Simulation summary

compound & symmetry & case & measured & functional & remark & result \\
\hline
NiCO$_3$ & R$\bar{3}$c, #167 & - & ordered moment 1.9 μB (for Ni, at 4.5 K, by neutron diffraction, on a powder) & PBEsol+U & not the ground state & largest single-site spin moment (m$_{max}$) 1.752 μB \\
WCoMg$_2$O$_6$ & R3, #146 & - & - & PBEsol+SOC & - & largest single-site spin moment (m$_{max}$) 2.516 μB; maximum on-site orbital magnetic moment (absolute value) 0.171 μB \\
MnIn$_3$Zn$_2$S$_8$ & R$\bar{3}$m, #166 & - & - & HSE & - & largest single-site spin moment (m$_{max}$) 4.193 μB \\
Na2AuCoO4 & Amm2 & - & - & LDA+U & not the ground state & largest single-site spin moment (m$_{max}$) 1.678 μB \\
LiCrGe2O6 & C2/c & - & LiCrGe2O6 (P21/c): ordered moment 2.33 μB (for Cr) & r²SCAN+rVV10 & - & largest single-site spin moment (m$_{max}$) 2.510 μB \\
TiFe$_2$O$_5$ & C2/c, #15 & - & - & GGA-PBEsol & - & largest single-site spin moment (m$_{max}$) 3.390 μB \\
CeKSiS$_4$ & P2$_1$/m, #11 & - & - & LDA+U & - & largest single-site spin moment (m$_{max}$) 0.994 μB \\
HCoOCl & P6$_3$mc, #186 & - & - & optPBE-vdW & - & largest single-site spin moment (m$_{max}$) 2.564 μB \\
ScIn2CrO6 & R3 & - & - & r²SCAN+rVV10 & - & largest single-site spin moment (m$_{max}$) 2.576 μB \\
FeMn$_2$GeN & I4/mcm, #140 & - & - & HSE & - & largest single-site spin moment (m$_{max}$) 2.770 μB \\
Ca2MnAlO5 & Cm & - & - & HSE & - & largest single-site spin moment (m$_{max}$) 3.478 μB \\
CoO(10$\bar{1}$0) surface & P6$_3$mc, #186 & film 4.7 angstroms in thickness & - & HISS & not the ground state & largest single-site spin moment (m$_{max}$) 2.614 μB \\
VSe$_2$ & R3m, #160 & free-standing 2D crystal, 3-layer slab & - & r²SCAN+rVV10 & - & largest single-site spin moment (m$_{max}$) 1.123 μB \\
V$_2$NiO$_6$ & Amm2, #38 & - & - & MS-PBEl & - & largest single-site spin moment (m$_{max}$) 1.634 μB \\
CrNaK$_2$F$_6$ & Fm$\bar{3}$m, #225 & - & - & LDA & - & largest single-site spin moment (m$_{max}$) 2.683 μB \\
VOF2 & Pnn2 & - & - & LDA+U & - & largest single-site spin moment (m$_{max}$) 1.032 μB \\